Crystal	Symmetry	Case	experiment	Method	Remark	Atomic volume [Å³/atom]
TiP-type HfAs	P63/mmc, #194	biaxial ε∥ = +1%, (0001) plane	-	PET-OMat-S (machine-learned potential)	-	20.2
ReMoNb2Se8	P3m1, #156	-	-	rVV10	-	22.2
Ni2CuSn	Fm-3m	-0.75% uniaxial strain along [001]	unstrained Ni2CuSn (Fm-3m): volume 13.05 Å³/atom (diffraction)	DFT (r2SCAN)	-	13.0
C2H12F6N2Si	C2/c	at 3 GPa	-	r²SCAN+D3(BJ)	-	7.5
CdAg2GeS2Se2	Fmm2, #42	-	-	MACE-MPA-0+D3(BJ) (machine-learned potential)	-	24.4
In2AgF7	R-3m, #166	-	-	hybrid DFT (HSE06)	-	13.6
ordered TlAgSe0.5S0.5	Pmma, #51	-	-	DFT (r2SCAN)	-	24.9
β-O	-	biaxial ε∥ = -1%, (0001) plane	-	HSE06+D3	doubtful: two programs disagree under rVV10	18.8
NbHfPb2Se6	P4/mmm, #123	-	-	DFT (r2SCAN)	-	26.8
BiTaO4	Cmc21	-	BiTaO4 (Pnna): volume 13.72 Å³/atom (diffraction)	DFT (r2SCAN)	-	13.9
Mo5Ti3	P4/mmm, #123	-	-	DFT (PBEsol)	-	15.3
In2Al2N3Sb	R3m	-	-	DFT (r2SCAN)	-	16.6